AuCu (R-3m); EAM (force field) (remark: doubtful: it relaxed to a cell whose proportions differ from the given one's by over 8%); E − E(I41/amd) 29.42 meV per atom
tetragonal Mn3Ge (I4/mmm); r2SCAN meta-GGA (remark: not the ground state); avg. Fermi velocity vF 3.517 10⁵ m/s; electron spin polarization in an energy window around EF -38.25 %; maximum site-projected spin moment 2.812 Bohr magnetons [expt.: ordered moment 1.9 μB (D0_22, for Mn, 298 K, composition Mn3.4Ge, site II)]
NbGa3 (I4/mmm), +1.6% uniaxial strain along [001]; DFT (PBEsol); lowest optical-branch frequency at the BZ center (negative for an imaginary mode) 80.49 cm-1; phonon-limited basal-plane resistivity at 300 K 25.56 micro-ohm cm; phonon-limited resistivity along the c axis at 300 K 24.38 micro-ohm cm; electron-phonon coupling constant λ 0.131; electronic mean free path at T = 300 K 24.12 nm
Ag5Ti (P4/mmm); r2SCAN meta-GGA (remark: doubtful: a missing or small moment may come from starting with too little spin, or none); E_f 0.0 eV per atom
Au2RbK3P2 (Pm); SevenNet-l3i5 (machine-learned potential); E_f -0.5 eV per atom
MgHgZn2Te4 (I-4); AM05; theoretical VBM–CBM gap 0.8 eV
FeRbO6Cl (P312); r2SCAN+rVV10 (remark: doubtful); CBM effective mass 4.97 m₀
Co4As2P2SeS3 (P1); PET-OMat-S (machine-learned potential); incompressibility 137 GPa
Zn5HgMg2Te8 (P3m1); r2SCAN+rVV10; volume per atom 30 A^3/atom
CuPd (C2/m); r2SCAN meta-GGA; theoretical VBM–CBM gap 0.0 eV [expt.: CuPd (Pm-3m): band gap 0 eV (metallic, no gap)]
CuCdAlS3 (Cm); DFT (PBEsol); θD from the mean sound velocity 316.0 K
AlGaPN (Pmm2); BLYP; E_f -0.7 eV per atom
silicon tetrafluoride (I-43m); HSE06+D3 (remark: doubtful: two programs disagree under rev-vdW-DF2); lattice parameter along the a axis 5.426 Å [expt.: a = 5.41 Å (128 K)]
AuMgLiSe2 (Pccm); SevenNet-l3i5 (machine-learned potential); Voigt–Reuss–Hill shear modulus 11.68 GPa; polycrystalline Young's modulus (Hill) 30.38 GPa; Voigt-Reuss-Hill Poisson ratio ν_VRH 0.300; longitudinal sound velocity vl (polycrystalline) 2.709 km s⁻¹; shear sound speed (polycrystalline) 1.447 km s⁻¹; θD from the mean sound velocity 169.2 K
HfCl4 (I41/amd); HSE06+BSE; refractive index at 589 nm including excitonic effects 2.342
CrV4 (R-3m); r2SCAN meta-GGA; lattice parameter along the a axis 4.152 Å; unit-cell parameter c 12.87 Å; D_calc 6.635 g cm⁻³; mean nearest-neighbour distance 2.512 Å
Ga4NPAs2 (Amm2); r2SCAN meta-GGA; electronic DOS in a window of about ±0.2 eV centered on the Fermi energy 0.072 states/eV per atom
Sn2TeS6 (P-31m); SCAN; CBM effective mass 0.59 m₀
Y3AsTe2 (P-3m1); DFT (PBEsol); electronic DOS in a window of about ±0.2 eV centered on the Fermi energy 0.453 states/eV per atom; Voigt–Reuss–Hill shear modulus 38.25 GPa; polycrystalline Young's modulus (Hill) 97.47 GPa; stiffness matrix element C11 122.7 GPa; stiffness matrix element C12 35.69 GPa; stiffness matrix element C13 58.07 GPa
boron suboxide (R-3m), at 6 GPa; PET-MAD-S 1.6 (machine-learned potential); volume per atom 7 A^3/atom [expt.: B6O (R-3m) at ambient pressure: volume 7.37 Å³/atom (diffraction)]
Y2CN2O2 (P-3m1); MS-B86bl; E_f -2.1 eV per atom
Hf3C (Immm); DFT (PBEsol); volume per atom 18 A^3/atom
IrV2C (R3m); DFT (PBEsol); direction-averaged ρλ 12.62 10⁻¹⁶ Ω m²; ρλ figure of merit for basal-plane transport 11.19 10⁻¹⁶ Ω m²; ρ0 × λ (∥ c) 16.93 10⁻¹⁶ Ω m²; Voigt-Reuss-Hill Poisson ratio ν_VRH 0.271; longitudinal sound velocity vl (polycrystalline) 6.698 km s⁻¹; shear sound speed (polycrystalline) 3.754 km s⁻¹
KHCl2 (R-3m), keeping the TlHCl2 lattice; r2SCAN meta-GGA (remark: without LO-TO splitting); highest phonon wavenumber at q = 0 (without LO–TO splitting) 790 cm-1
AgPtCaGe2 (F222), keeping the SrPtAgGe2 lattice; PBEsol+SOC; electronic DOS in a window of about ±0.2 eV centered on the Fermi energy 0.470 states/eV per atom
Cu2In2SeSTe2 (C2); HSE06 hybrid DFT; volume per atom 27 A^3/atom
V3Ti (Cmmm); DFT-LDA; theoretical VBM–CBM gap 0.0 eV
Mo2LaSi2C (P4/mmm), uniaxial strain ∥ [110]: +2.4%, transverse dimensions constant; PET-OMAD-S (machine-learned potential) (remark: without LO-TO splitting); highest phonon wavenumber at q = 0 (without LO–TO splitting) 543 cm-1
Pt2Pd2Ge (Pm); HSE06 hybrid DFT; volume per atom 16 A^3/atom
Nb2LuYO8 (Cm); DFT (PBEsol); static k value 57
V3CN2 (Immm); PET-OMat-S (machine-learned potential); Voigt–Reuss–Hill shear modulus 142.8 GPa; polycrystalline Young's modulus (Hill) 368.8 GPa; Voigt-Reuss-Hill Poisson ratio ν_VRH 0.291; longitudinal sound velocity vl (polycrystalline) 8.977 km s⁻¹; shear sound speed (polycrystalline) 4.877 km s⁻¹; θD from the mean sound velocity 782.1 K
Cu2GeS3 (Imm2), +2.4% uniaxial strain along [001], other dimensions held; r2SCAN meta-GGA (remark: without LO-TO splitting); highest phonon wavenumber at q = 0 (without LO–TO splitting) 387 cm-1